DFT results

Crystal & Space group & Functional & Remark & Result & experiment \\
\hline
ClEu$_2$O$_3$Sc & P4/nmm & PBE & - & maximum on-site magnetic moment 6.71 μ_B; volume magnetization μ$_{0M}$ 1.39 T; energy advantage of parallel spin alignment over the best alternative arrangement 0.3 meV per magnetic atom & - \\
AlLi$_2$NiO$_4$ & Imma & r²SCAN+U & - & maximum on-site magnetic moment 1.41 μ_B; volume magnetization μ$_{0M}$ 0.28 T; spin polarization ratio at the Fermi energy (absolute value) 23 %; energy advantage of parallel spin alignment over the best alternative arrangement 56.7 meV per magnetic atom & - \\
FeIrRh & P4mm & r²SCAN & - & maximum on-site magnetic moment 3.15 μ_B; volume magnetization μ$_{0M}$ 0.00 T; spin polarization ratio at the Fermi energy (absolute value) 0.0 %; energy advantage of parallel spin alignment over the best alternative arrangement -184 meV per magnetic atom & - \\
CaCoLaO$_4$ & P4/mmm & r²SCAN & the magnetic order is undecided & maximum on-site magnetic moment 0.08 μ_B; volume magnetization μ$_{0M}$ 0.01 T; spin polarization ratio at the Fermi energy (absolute value) 68 %; energy advantage of parallel spin alignment over the best alternative arrangement 3 meV per magnetic atom & - \\
CaO6 & Pmm2 & r²SCAN & - & maximum on-site magnetic moment 0.33 μ_B; volume magnetization μ$_{0M}$ 0.00 T; energy advantage of parallel spin alignment over the best alternative arrangement -2 meV per magnetic atom & - \\
AsMnNaO$_4$ & Pc & r²SCAN+U & - & maximum on-site magnetic moment 4.08 μ_B; volume magnetization μ$_{0M}$ 0.00 T; energy advantage of parallel spin alignment over the best alternative arrangement -1 meV per magnetic atom & - \\
MgMn$_2$N$_2$ & C2/m & r²SCAN+rVV10 & - & maximum on-site magnetic moment 2.91 μ_B; volume magnetization μ$_{0M}$ 0.00 T; spin polarization ratio at the Fermi energy (absolute value) 0.0 % & - \\
Cd$_2$GdKPt$_5$ & R$\bar{3}$m & r²SCAN & - & maximum on-site magnetic moment 7.07 μ_B; volume magnetization μ$_{0M}$ 0.47 T; spin polarization ratio at the Fermi energy (absolute value) 8 %; energy advantage of parallel spin alignment over the best alternative arrangement 2 meV per magnetic atom & - \\
Cl$_4$Os & Cmmm & r²SCAN+rVV10 & - & maximum on-site magnetic moment 1.05 μ_B; volume magnetization μ$_{0M}$ 0.00 T; energy advantage of parallel spin alignment over the best alternative arrangement -13 meV per magnetic atom & - \\
NaLa3I4 & P63mc & r²SCAN+rVV10 & - & maximum on-site magnetic moment 0.18 μ_B; volume magnetization μ$_{0M}$ 0.07 T; spin polarization ratio at the Fermi energy (absolute value) 45 %; energy advantage of parallel spin alignment over the best alternative arrangement 10 meV per magnetic atom & - \\
CoFe$_2$Mn & Fm$\bar{3}$m & PBE & - & maximum on-site magnetic moment 2.39 μ_B; volume magnetization μ$_{0M}$ 2.03 T; spin polarization ratio at the Fermi energy (absolute value) 53 %; energy advantage of parallel spin alignment over the best alternative arrangement 75 meV per magnetic atom & - \\
Au$_2$GdLa & Fm$\bar{3}$m & r²SCAN & - & maximum on-site magnetic moment 7.18 μ_B; volume magnetization μ$_{0M}$ 0.00 T; spin polarization ratio at the Fermi energy (absolute value) 0.0 %; energy advantage of parallel spin alignment over the best alternative arrangement -17 meV per magnetic atom & - \\
ordered FeGa$_{0.5}$Al$_{0.5}$ & Fm$\bar{3}$m & PBEsol & - & maximum on-site magnetic moment 0.69 μ_B; volume magnetization μ$_{0M}$ 0.34 T; spin polarization ratio at the Fermi energy (absolute value) 72 %; energy advantage of parallel spin alignment over the best alternative arrangement 14 meV per magnetic atom & - \\
K2ReF6 & P-3m1 & PBE & - & maximum on-site magnetic moment 1.46 μ_B; volume magnetization μ$_{0M}$ 0.00 T; energy advantage of parallel spin alignment over the best alternative arrangement -2 meV per magnetic atom & - \\
ilmenite IrMnO$_3$ & - & r²SCAN+U & - & maximum on-site magnetic moment 3.95 μ_B; volume magnetization μ$_{0M}$ 0.84 T; energy advantage of parallel spin alignment over the best alternative arrangement 48 meV per magnetic atom & - \\
CrMnRbTe$_2$ & I$\bar{4}$m2 & r²SCAN+rVV10 & - & maximum on-site magnetic moment 4.14 μ_B; volume magnetization μ$_{0M}$ 0.00 T; energy advantage of parallel spin alignment over the best alternative arrangement -446 meV per magnetic atom & - \\
AuF$_3$Fe$_2$ & C2 & r²SCAN & - & maximum on-site magnetic moment 3.33 μ_B; volume magnetization μ$_{0M}$ 0.00 T; energy advantage of parallel spin alignment over the best alternative arrangement -14 meV per magnetic atom & - \\
F$_6$LiV$_2$ & P$\bar{3}$1c & r²SCAN+U & - & maximum on-site magnetic moment 2.20 μ_B; volume magnetization μ$_{0M}$ 0.59 T & - \\
PdF2 & Pa-3 & HSE06 & - & maximum on-site magnetic moment 1.46 μ_B; volume magnetization μ$_{0M}$ 0.00 T; energy advantage of parallel spin alignment over the best alternative arrangement -49 meV per magnetic atom & - \\
Cr$_2$F$_5$ & C2/c & r²SCAN & - & maximum on-site magnetic moment 2.79 μ_B; volume magnetization μ$_{0M}$ 0.98 T; spin polarization ratio at the Fermi energy (absolute value) 100 %; energy advantage of parallel spin alignment over the best alternative arrangement 4 meV per magnetic atom & ordered moment = 3.59 μB (for Cr, 2 K, neutron powder diffraction) \\
F$_4$Nb & C2/m & r²SCAN+rVV10 & - & maximum on-site magnetic moment 0.34 μ_B; volume magnetization μ$_{0M}$ 0.00 T; energy advantage of parallel spin alignment over the best alternative arrangement -43.2 meV per magnetic atom & - \\
EuMgZn & Pnma & PBE & - & maximum on-site magnetic moment 6.84 μ_B; volume magnetization μ$_{0M}$ 1.11 T; spin polarization ratio at the Fermi energy (absolute value) 45 %; energy advantage of parallel spin alignment over the best alternative arrangement 5 meV per magnetic atom & - \\
As$_2$NaSr$_4$Te & I4/mcm & PBE & - & maximum on-site magnetic moment 0.03 μ_B; volume magnetization μ$_{0M}$ 0.04 T; spin polarization ratio at the Fermi energy (absolute value) 61 %; energy advantage of parallel spin alignment over the best alternative arrangement 10.7 meV per magnetic atom & - \\
CrFeO$_6$Sr$_2$ & P1 & r²SCAN+U & - & maximum on-site magnetic moment 3.84 μ_B; volume magnetization μ$_{0M}$ 0.00 T; energy advantage of parallel spin alignment over the best alternative arrangement -3 meV per magnetic atom & - \\